Calculated properties

According to GGA-PBE, Al-site Sn (site 2 of 2) in Ga<sub>5</sub>Al<sub>2</sub>PAs<sub>6</sub> (Cm) (1 in 6) has a unit-cell edge length a of 7.040 Å, a b-axis length of 4.065 Å, a unit cell dimension c of 23.30 Å, an average bond length at the dopant site (4 nearest neighbors) of 2.673 Å and a relative change in mean atomic volume of 2.019 %.
According to HSE06@PBE, the (11-20) surface of BeZn2S2Se (P3m1) (5.6 Å film) has a calculated bandgap of 3.2 eV.
According to HSE06@PBE, strontium magnesium tungstate (Fm-3m) has a calculated bandgap of 4.6 eV. Measurements on Sr2MgWO6 (I4/m) find an optical gap of 3.6 eV (onset of absorption, approximate).
According to RPBE+D3, a (010) slab of Na<sub>3</sub>AlGeSe (Ima2) (13.8 Å film) (remark: doubtful: it includes the strain energy of another functional's geometry) has a specific surface energy of 0.4 J m⁻².
At the revPBE+D3(BJ) level, a neutral B vacancy (next to 3 As and 1 Sb) in B2AsSb (R3m) (28-atom cell, from the pure elements) (remark: doubtful: it includes the strain energy of another functional's geometry) shows an energy of formation of 1.7 eV.
According to GGA-PBE, Ta-site W (site 3 of 3) in Ta<sub>5</sub>VC<sub>6</sub> (P-3m1) (20% W) has a density of states N(E) averaged over approximately E<sub>F</sub> ± 0.4 eV of 0.401 states/eV per atom.
According to PBE+D3(BJ), a (110) slab of NaCl-type caesium iodide (10.8 Å film) has a calculated bandgap of 3.6 eV. Measurements on bulk CsI (Pm-3m) find a band gap of 6.2 eV.
According to r2SCAN+D3(BJ), ThGeO4 (I41/amd) has a low-frequency dielectric constant of 13.
At the AM05 level, a (100) slab of PtCu<sub>5</sub> (C2/m) (10.5 Å film) shows a density of states N(E) averaged over approximately E<sub>F</sub> ± 0.2 eV of 0.364 states/eV per atom.
At the PBE+D3(BJ) level, a two-dimensional crystal of AsPS<sub>3</sub> (P2<sub>1</sub>/c) (2 layers) shows an electron affinity (EA) of 3.9 eV.
At the vdW-DF level, the (110) surface of CsCl-type CoSi (Pm-3m) (7.8 Å film) (remark: doubtful: it includes the strain energy of another functional's geometry) shows a specific surface energy of 0.6 J m⁻².
At the LDA level, a sheet of alpha-GeSe (Pnma) (1 layer) shows an E<sub>vac</sub> − E<sub>VBM</sub> of 4.8 eV. As measured, GeSe (orthorhombic (GeS-type, Pnma)) has an ionisation energy of 5.47 eV (photoemission).
According to GGA-PBEsol, SnGeSiN4 (Cc) has an average electronic part of the relative permittivity of 5.893 and a static refractive index n(0) averaged over directions of 2.428.
According to GGA-PBEsol, Ba-site K in CeMg2Si2-type BaPd<sub>2</sub>As<sub>2</sub> (25% K) has a density of states N(E) averaged over approximately E<sub>F</sub> ± 0.4 eV of 0.571 states/eV per atom.
According to HSE, Sb substituting for Sc in ScGeBiTe4 (R3m) (1 in 4) has a calculated largest gap near E<sub>F</sub> of 1.175 eV and a calculated HOMO-LUMO gap of 1.175 eV.
According to GGA-PBEsol, a (10-10) slab of MnPdGe (P-62m) (16.2 Å film) has a work function Φ of 4.5 eV.
At the GGA-PBEsol level, a (111) slab of fcc copper (12.3 Å film) shows a density of states N(E) averaged over approximately E<sub>F</sub> ± 0.2 eV of 0.315 states/eV per atom.
According to GGA-PBE, a neutral vacant In site in corundum-type diindium trioxide (R-3c) (30-atom cell) has a calculated largest gap near E<sub>F</sub> of 0.812 eV and a calculated HOMO-LUMO gap of 0.000 eV. Measurements on undoped In2O3 (rhombohedral (corundum-type), from the matched diffraction card and hexagonal indexing, R-3c) find an optical gap of 3.08 eV (powder, UV-visible absorption).
According to MACE-MPA-0 (machine-learned potential), CoAgAl (P3m1) has a ΔE<sub>f</sub> of 0.1 eV per atom.
According to LDA, the (001) surface of monoclinic CoSb2 (P21/c) (8.6 Å film) (remark: doubtful) has a density of states N(E) averaged over approximately E<sub>F</sub> ± 0.2 eV of 0.804 states/eV per atom.
According to GGA-PBEsol, a (001) slab of C38-type manganese aluminum germanide (11.7 Å film) has a net magnetization of 0.7 Bohr magnetons per atom.
At the MACE-MPA-0 (machine-learned potential) level, Cd-site Al in CdZn<sub>2</sub>S<sub>3</sub> (P3m1) (1 in 4) shows a substitution energy E<sub>sub</sub> of -0.9 eV.
According to LDA, Bi<sub>8</sub>TeSe<sub>5</sub> (P2/m) (remark: doubtful: it includes the strain energy of another functional's geometry) has a ΔE<sub>f</sub> of -0.2 eV per atom.
At the PBE+D3(BJ) level, the (11-20) surface of Ag2ClBr (R-3m) (7.9 Å film) shows a specific surface energy of 0.5 J m⁻².